Computed values

- tetragonal lanthanum lutetium aluminum oxide LaLuAl$_{2}$O$_{6}$ (space group P4/mmm): MACE-MPA-0+D3(BJ) (machine-learned potential) G$_{VRH}$ 130.4 GPa, modulus of elasticity (Hill average) 321.8 GPa, elastic constant C$_{11}$ 348.4 GPa, elastic constant C$_{12}$ 134.8 GPa, elastic constant C$_{13}$ 119.7 GPa, elastic constant C$_{33}$ 368.1 GPa
- trigonal Sc$_{2}$Ge$_{2}$Te$_{5}$ (space group P-3m1), P-3m1-ordered, unlike-pair fraction 29%: rev-vdW-DF2 atomic volume 29 Å^3/atom
- 21R-SiC: PBE+D3 calculated band gap 1.8 eV [expt.: band gap = 2.86 eV (21R, exciton energy gap, at 4.2 or 6 K)]
- trigonal ordered Ge$_{0.5625}$Si$_{0.4375}$ (space group P3m1), under biaxial strain of +1.5% in the (10-10) plane: MACE-MPA-0 (machine-learned potential) ΔE vs. the undeformed cell 4.967 meV/atom, mean in-plane stress (negative in compression) 2.364 GPa
- tetragonal strontium calcium vanadium oxide SrCaVO$_{4}$ (space group I4mm), uniaxial ε_[001] = -2.4%, ε$_{⊥}$ = 0: revPBE DOS within ~0.2 eV of E$_{F}$ 0.335 states/eV per atom, spin polarization near E$_{F}$ 84.31 %, max. atomic spin moment m$_{s}$ 0.734 Bohr magnetons
- Hf4Cr3N7 (space group C2/m): r2SCAN DOS within ~0.4 eV of E$_{F}$ 0.273 states/eV per atom, spin polarization near E$_{F}$ 10.50 %, max. atomic spin moment m$_{s}$ 3.069 Bohr magnetons
- orthorhombic niobium molybdenum cobalt silicide Nb$_{2}$Mo$_{3}$Co$_{2}$Si (space group Ibam): PBE max. atomic spin moment m$_{s}$ 0.000 Bohr magnetons
- YSc2InN4 (space group I-4m2), +2% biaxial strain in the (001) plane: HSE06 calculated band gap 1.9 eV
- Li2ZrWO6 (space group R3), -4.5% biaxial strain in the (0001) plane, other dimensions held: PBE mean distance to the closest neighbouring atom 1.901 Å, distance from lithium to the closest atom in its first coordination shell 1.902 Å, longest Li bond length in the first coordination shell 2.194 Å
- CuZnO2 (space group P-6m2): PBEsol (remark: doubtful: it includes the strain energy of another functional's geometry) enthalpy of formation -0.9 eV/atom
- cubic Gd$_{3}$Ni$_{6}$Ga$_{2}$ intermetallic (space group Im-3m): PBE+U net magnetic moment μ 2.0 μ_B/atom
- InS, sheet: HSE06@PBE E$_{vac}$ − E$_{VBM}$ 6.2 eV
- Nb4TiCN4 (space group R3m), at 7.5 GPa: PET-MAD-S 1.6 (machine-learned potential) atomic volume 10 Å^3/atom
- cubic perovskite HgCsF$_{3}$ (space group Pm-3m), +2.4% equibiaxial strain in (001), other strain components zero: PBE ΔE vs. the undeformed cell 7.743 meV/atom, mean in-plane stress (negative in compression) 2.286 GPa
- rhombohedral ruthenium cobalt silicide RuCo$_{3}$Si$_{4}$ (space group R3), under biaxial strain of -1% in the (0001) plane: MACE-MPA-0 (machine-learned potential) atomic volume 11 Å^3/atom
- α-VAg$_{3}$O$_{4}$: r2SCAN+rVV10 conduction-band effective mass 1.42 mₑ
- orthorhombic CsGeClI$_{2}$ (space group Pmmm): PBEsol0 calculated band gap 3.2 eV
- 2H-AlP, under 8 GPa: LDA (remark: without LO-TO splitting) highest-frequency Γ mode without LO–TO splitting 481 cm-1
- Ni (space group Fm-3m): LDA elastic constant C$_{12}$ 206.7 GPa, elastic constant C$_{44}$ 156.6 GPa, max. atomic spin moment m$_{s}$ 0.660 Bohr magnetons [expt.: C12 = 150 GPa (fcc, single crystal, 300 K), C44 = 124.2 GPa (single crystal, 300 K), ordered moment = 0.6 μB (fcc, for Ni, 0 K, neutron diffraction)]
- orthorhombic tungsten tantalum oxide WTa$_{3}$O$_{8}$ (space group Pmmm): PW91 enthalpy of formation -2.6 eV/atom
- rock-salt TiN, uniaxial strain ε = +0.5% along [111]: PET-OMAD-S (machine-learned potential) atomic volume 9 Å^3/atom [expt.: unstrained TiN (Fm-3m): volume = 9.49 Å³/atom (diffraction)]
- tetragonal strontium zirconium tin oxide Sr$_{2}$ZrSnO$_{6}$ (space group I4/m), uniaxial strain ε = -0.8% along [001]: rigid-ion Morse (force field) atomic volume 14 Å^3/atom
- orthorhombic rubidium platinum sulfide Rb$_{2}$PtS$_{2}$ (space group Immm), uniaxial strain ε = -1.2% along [100]: PBE ε(0) 9
- Cs2Cu2Cl3Br3 (space group Cm): PBEsol atomic volume 28 Å^3/atom